When ordered Hf₀.₉Zr₀.₁ (space group P6̄m2, #187) is calculated with DFT-PBEsol, the volume is 21.6 Å^3/atom. As measured, MgTe (P63mc) at ambient pressure has a volume of 32.42 Å³/atom (diffraction). We ran PBE+D3 on magnesium telluride (space group F4̄3m, #216) (P = 3 GPa) and found that its volume is 31.0 Å^3/atom. Experimentally, LiI (Fm-3m) at ambient pressure has a volume of 27.00 Å³/atom (diffraction). When LiI (space group Fm-3m) (at 4 GPa) is calculated with DFT (r2SCAN), the volume is 23.9 Å^3/atom. When PSe (space group P-3m1) (+1.5% uniaxial strain along [11-20]) is calculated with DFT (LDA), the volume is 19.1 Å^3/atom. When actinium nitride (space group P6₃mc, #186) is calculated with r²SCAN+SOC, the volume is 24.8 Å^3/atom. We ran PET-OMat-S (machine-learned potential) on ZrTi₂CrC₄ (space group C2/m, #12) (under biaxial strain of +0.5% in the (001) plane) and found that its volume is 10.6 Å^3/atom. We ran GFN1-xTB (tight binding) on RuCoNi₂Si₈ (space group R3̄m, #166) (under biaxial strain of +3.6% in the (112̄0) plane) and found that its volume is 15.4 Å^3/atom. When ZrTiO4 (space group P21/c) is calculated with MACE-MPA-0+D3(BJ) (machine-learned potential), the volume is 11.7 Å^3/atom. When ordered Ga₀.₂₅Al₀.₇₅P₀.₂₅As₀.₇₅ (space group Cm, #8) (under uniaxial strain of +1.6% in the [010] direction) is calculated with GFN1-xTB (tight binding), the volume is 22.1 Å^3/atom. We ran GFN1-xTB (tight binding) on Pb6MgSe7 (space group R-3m) and found that its volume is 25.2 Å^3/atom. We ran PET-MAD-S 1.6 (machine-learned potential) on InGa₂As₃ (space group Pm, #6) (ordered, space group Pm, 50% unlike pairs) and found that its volume is 24.7 Å^3/atom. When ordered CdS₀.₂₅Se₀.₅Te₀.₂₅ (space group P3m1, #156) (ordered, space group P3m1, 10% unlike pairs) is calculated with PET-MAD-S 1.6 (machine-learned potential), the volume is 29.4 Å^3/atom.